Computed values

rhombohedral Mo1 Ni3 O6 (space group R3) (double counting: following, bands: r2scan, kelvin: 600) was studied in r²SCAN+DMFT at 600 K, where its magnetic-ion contribution to the states at the poorer edge of the DMFT gap (0 if there is no gap or a wide band sets it) equals 5 %.
rhombohedral Ag1 Bi1 Se1 Te1 (space group R3m) was studied in r²SCAN+rVV10, where its formation energy per atom equals -0.25 eV atom⁻¹.
β′-AuZn was studied in DFT-r2SCAN, where its net magnetic moment μ equals 0.00 μ_B/atom.
Zr3CO4 (space group P21/m) was studied in r²SCAN+rVV10, where its theoretical density equals 6.07 g cm⁻³, its E_hull (compound itself excluded from the hull) equals 69 meV/atom, its cohesive energy (E_coh) equals 7.67 eV atom⁻¹ and its total density of states (TDOS) at EF equals 0.03 per eV per atom.
Within DFT-r2SCAN, Y3Ni6N (space group Pmn21) (remark: the magnetic order is undecided) is found to have a net magnetic moment μ of 0.00 μ_B/atom.
Within r²SCAN+rVV10, monoclinic Ni₂P₂O₆·10H₂O (space group Cm) is found to have a shear modulus of 14 GPa and a Young's modulus of 39 GPa.
Within DFT-r2SCAN, monoclinic Cr2 N2 Ti1 (space group C2/m) is found to have a maximum local moment m_max of 2.21 μB, a magnetisation μ0M of 0.00 T, a spin polarization ratio at the Fermi energy (absolute value) of 0.00 % and a magnetic energy difference ΔE = E_other − EFM (lowest-energy other order) of -158 meV per magnetic atom.
InVMoF6 (space group Ima2) was studied in DFT-r2SCAN, where its theoretical density equals 3.94 g cm⁻³, its E_hull (compound itself excluded from the hull) equals 140 meV/atom, its cohesive energy (E_coh) equals 4.54 eV atom⁻¹ and its total density of states (TDOS) at EF equals 0.15 per eV per atom.
Within DFT-r2SCAN, orthorhombic Ag2 Ni1 Zr1 (space group Cmcm) is found to have an atomic volume of 17.0 Å³ per atom.
Within r²SCAN+U, orthorhombic O6 Ti2 W1 (space group Pmn2₁) is found to have a maximum local moment m_max of 0.86 μB, a magnetisation μ0M of 0.00 T and a magnetic energy difference ΔE = E_other − EFM (lowest-energy other order) of -139 meV per magnetic atom.
Within r²SCAN+U+rVV10, rhombohedral F6 Fe1 O6 Ta2 W1 (space group R3̄) is found to have an atomic volume of 13.6 Å³ per atom.
The (111) surface of Mn3Ga (space group Pm-3m) was studied in DFT-r2SCAN, where its E_surf equals 1.39 J/m2.
PrBi2O4Cl (space group P4/mmm) was studied in r²SCAN+rVV10, where its shear modulus equals 37 GPa and its Young's modulus equals 96 GPa.
Within r²SCAN fit to orders, Li2Sc3Cr3O6(CO3)4 (space group P-1) (transition: Néel) is found to have a mean-field Néel temperature T_N from energy mapping of 559 K, a Weiss temperature θ from a fit to spin-configuration energies of -902 K, a spin-wave bandwidth from exchange constants fitted to magnetic orderings of 105 meV and a magnon velocity vm by energy-mapping analysis of 7.7 km/s.
Within r²SCAN+U+rVV10, trigonal Cl6 Fe1 W1 (space group P3̄1m) is found to have an atomic volume of 24.5 Å³ per atom.
Within r²SCAN+rVV10, triclinic Bi1 Ge1 O7 Ru1 (space group P1) is found to have a net magnetic moment μ of 0.00 μ_B/atom.
Within DFT-r2SCAN, monoclinic Cu3 O4 Zn1 (space group Cm) is found to have a theoretical density of 6.00 g cm⁻³, an E_hull (compound itself excluded from the hull) of 34 meV/atom and a cohesive energy (E_coh) of 4.02 eV atom⁻¹.
orthorhombic trititanium pentoxide (space group Cmc2₁) was studied in r²SCAN+U, where its theoretical density equals 3.92 g cm⁻³ and its E_hull (compound itself excluded from the hull) equals -11 meV/atom. When Ti3O5 (C2/m) is measured, the density is 4.24 g/cm³ (298 K).
Within r²SCAN+U, rhombohedral Cl6 Fr4 Mn1 (space group R3̄c) (remark: the magnetic order is undecided) is found to have a net magnetic moment μ of 0.45 μ_B/atom.
a (0001)-oriented rhombohedral Be5 Ca1 P4 surface (space group R3m) was studied in DFT-r2SCAN (remark: may be polar), where its E_surf equals 0.54 J/m2.
Within DFT-r2SCAN, orthorhombic Al1 Co2 Mn5 (space group Pmn2₁) is found to have a shear modulus of 75 GPa and a Young's modulus of 183 GPa.
Within DFT-r2SCAN, monoclinic N2 Pt1 S2 Sr3 (space group Cm) is found to have a net magnetic moment μ of 0.03 μ_B/atom.
Within DFT-r2SCAN, Co2Sn3Te3 (space group R-3) is found to have an ion-clamped dielectric constant (r²SCAN) of 21.95.
Within DFT-PBEsol, ScCo5Si2 (space group P4/mmm) is found to have a K0 of 139 GPa.
Within r²SCAN+DMFT at 600 K with a fixed double counting, paramagnetic, tetragonal Ti₄CrFeC₄H₂ (space group P4mm) (double counting: fixed, bands: r2scan, kelvin: 600) is found to have a PM-state E_gap (DMFT) of 0.0 eV.
Zr2OSe3 (space group R-3m) was studied in r²SCAN+rVV10, where its formation energy per atom equals -2.09 eV atom⁻¹.
Ru2VO6 (space group P42/mnm) was studied in r²SCAN+U, where its theoretical density equals 6.23 g cm⁻³, its E_hull (compound itself excluded from the hull) equals 18 meV/atom and its total density of states (TDOS) at EF equals 0.24 per eV per atom.
Within r²SCAN+U, tetragonal Fe2 O5 V1 (space group P4₁22) is found to have a K0 of 148 GPa.
Within DFT-r2SCAN, Zr3Nb4N8 (space group Cm) is found to have a shear modulus of 170 GPa and a Young's modulus of 419 GPa.
Within DFT-r2SCAN, CoAl3O6 (space group Pc) is found to have a computed min. direct gap of 2.05 eV.
Within a learned potential, cubic Mo1 Ni3 Ti4 (space group Im3̄m) (pair: Mo Ni) is found to have a minimum MLIP antisite pair formation energy (cells relaxed with the MLIP, not with DFT) of 0.15 eV and a ΔE of the lowest-energy other atomic arrangement vs. the reference crystal by machine-learning force field (minimal cells, or any cell if clearly more stable than the reference, MLFF-relaxed and not DFT-relaxed) of -8 meV/atom.
Within DFT-r2SCAN, rocksalt scandium monosulfide is found to have an atomic volume of 17.7 Å³ per atom. When it is measured, the volume is 17.23 Å³/atom (diffraction).